DFT results

Compound, Symmetry, Case, Method, Remark, Result, lab value
CuNiO2, I4122, +2% biaxial strain in the (100) plane, HSE, -, average volume per atom 10 Å³/atom, -
Co7Sn, "Fm-3m, cubic", +0.8% uniaxial strain along [110], GGA-PBEsol, -, "D(E) averaged from about 0.2 eV below to about 0.2 eV above EF 1.315 states/eV per atom; spin polarization around the Fermi energy -67.44 %; maximum spin magnetic moment on a single atom 1.680 μ_B; magnetocrystalline anisotropy energy (MAE, easy axis positive) -0.002 meV/atom; MAE density (easy axis if positive) -0.022 MJ/m³; M_orb for the most magnetic atomic species 0.073 μ_B", -
As2Ga7P5, "I-4m2, tetragonal", -, r²SCAN, -, hole conductivity effective mass (directional harmonic mean) 0.202 m_e, -
SbTa5, "P2/m, monoclinic", -, WC, doubtful: it includes the strain energy of another functional's geometry, ΔHf 0.0 eV per atom, -
AuBiCs2, "Cmcm, orthorhombic", -1.5% biaxial strain in the (001) plane, HSE, -, calculated smallest valence-to-conduction band gap at the same k-point 1.308 eV; energy difference ΔE with respect to the unstrained lattice 1.582 meV/atom; average in-plane stress (tensile positive) -0.381 GPa, -
Ag5Se2Cl, C2/m, "+2.4% biaxial strain in the (001) plane, other dimensions held", GGA-PBEsol, doubtful: it relaxed to a cell whose proportions differ from the given one's by over 8%, calculated smallest valence-to-conduction band gap at the same k-point 1.213 eV, -
Al2SeTe, "P3m1, trigonal", -, PET-OMat-S+D3(BJ) (machine-learned potential), -, single-crystal elastic constant C44 4.50 GPa; Poisson's ratio from the Hill-averaged bulk and shear moduli 0.308, -
cubic CaO3Si perovskite, -, -2.25% biaxial strain in the (001) plane, SevenNet-0 (machine-learned potential), -, average volume per atom 9 Å³/atom, unstrained CaO3Si (P-1): volume 13.23 Å³/atom (diffraction)
Bi4S3Te3, "Cm, monoclinic", -, PET-OMAD-S+D3(BJ) (machine-learned potential), -, ΔHf -0.3 eV per atom, -
AlIn2N3, "P3m1, trigonal", -, DFT-LDA, -, electron effective mass m* 0.09 m_e, -
NiAs-type CrTe, -, -, MS0, -, D(E) averaged from about 0.2 eV below to about 0.2 eV above EF 0.381 states/eV per atom; mean carrier speed at the Fermi energy 4.269 10⁵ m/s; spin polarization around the Fermi energy 94.03 %; maximum spin magnetic moment on a single atom 3.887 μ_B, "ordered moment 2.45 μB (NiAs type, for Cr)"
CS2, "C2/c, monoclinic", -, DD-r²SCANH, -, calculated band gap 5.0 eV, -
O4Pb2Tc, "I4/mmm, tetragonal", -, r²SCAN, doubtful: two programs disagree under PBEsol, c-axis lattice parameter 13.24 Å, -
GaSeTeTl, "P-6m2, hexagonal", -4.5% biaxial strain in the (0001) plane, rev-vdW-DF2, -, average in-plane stress (tensile positive) -0.153 GPa, -
Ag6LaSi2, "P4/mmm, tetragonal", -, DFT-LDA, -, D(E) averaged from about 0.2 eV below to about 0.2 eV above EF 0.394 states/eV per atom, -
Fe2Ni9Pt, "P4/mmm, tetragonal", -, MACE-MPA-0 (machine-learned potential), -, Voigt–Reuss–Hill shear modulus 97.30 GPa; Young's modulus (Voigt–Reuss–Hill average) 253.2 GPa; single-crystal elastic constant C11 293.1 GPa; single-crystal elastic constant C12 172.3 GPa; single-crystal elastic constant C13 168.7 GPa; single-crystal elastic constant C33 303.6 GPa, -
CdGa3, "Cmmm, orthorhombic", +2% uniaxial strain along [010], r²SCAN, -, average volume per atom 19 Å³/atom, -
AlGaNi2Sn, "P2/m, monoclinic", -, optB88-vdW, -, D(E) averaged from about 0.4 eV below to about 0.4 eV above EF 0.264 states/eV per atom, -
AuCu4Rh, "Pmmm, orthorhombic", -, DFT-LDA, doubtful: it includes the strain energy of another functional's geometry, ΔHf 0.0 eV per atom, -
TaMoAuAl5, Pmm2, -0.5% biaxial strain in the (100) plane, r²SCAN, -, unit-cell edge length a 3.741 Å; unit-cell parameter b 3.791 Å; c-axis lattice parameter 8.711 Å; volumetric mass density 8.183 g/cm^3; mean NN distance 2.667 Å; min. Al–1NN distance 2.663 Å, -
BeCdGe2As4, I-4, -, MACE-MPA-0 (machine-learned potential), -, Voigt–Reuss–Hill shear modulus 25.63 GPa; Young's modulus (Voigt–Reuss–Hill average) 67.74 GPa; single-crystal elastic constant C11 86.31 GPa; single-crystal elastic constant C12 52.46 GPa; single-crystal elastic constant C13 50.97 GPa; single-crystal elastic constant C33 88.40 GPa, -
C2GeSnV2, "I-4m2, tetragonal", -, HISS, -, net spin moment 0.6 μB per atom, -
Br2Cl4KMoRb, "C2, monoclinic", +2.4% uniaxial strain along [001], GGA-PBEsol, -, calculated band gap 0.0 eV, -
cubic perovskite SrNbO3, Pm-3m, +2% biaxial strain in the (001) plane, optB88-vdW, -, D(E) averaged from about 0.2 eV below to about 0.2 eV above EF 0.257 states/eV per atom, -
BaLuO8P2, "P-3m1, trigonal", -, r²SCAN+D4, -, calculated band gap 0.0 eV, -
CrPt4Zn, "P4/mmm, tetragonal", -, rev-vdW-DF2, not the ground state, net spin moment 0.1 μB per atom, -
CsO4Rb2Re, "I-4, tetragonal", -, GW (G₀W₀@r²SCAN), -, calculated smallest valence-to-conduction band gap at the same k-point 4.537 eV, -
O7Si2Y2, "Fd-3m, cubic", +0.5% uniaxial strain along [110], mTASK, doubtful, electron effective mass m* 1.42 m_e, -
Ag2Co2Cu, "I4mm, tetragonal", -, AM05, -, D(E) averaged from about 0.2 eV below to about 0.2 eV above EF 0.606 states/eV per atom; spin polarization around the Fermi energy -52.70 %; maximum spin magnetic moment on a single atom 1.649 μ_B, -
La2Fe2O3S2, I4/mmm, +1.2% uniaxial strain along [110], r²SCAN, -, average volume per atom 16 Å³/atom, -
AlHf2MgNi4, "P-3m1, trigonal", -, GAM, -, D(E) averaged from about 0.4 eV below to about 0.4 eV above EF 0.656 states/eV per atom, -
MnZn12, "Im-3, cubic", -, SevenNet-l3i5 (machine-learned potential), -, Voigt–Reuss–Hill shear modulus 8.70 GPa; Young's modulus (Voigt–Reuss–Hill average) 25.04 GPa; single-crystal elastic constant C11 72.50 GPa; single-crystal elastic constant C12 65.71 GPa; single-crystal elastic constant C44 16.02 GPa; Poisson's ratio from the Hill-averaged bulk and shear moduli 0.439, -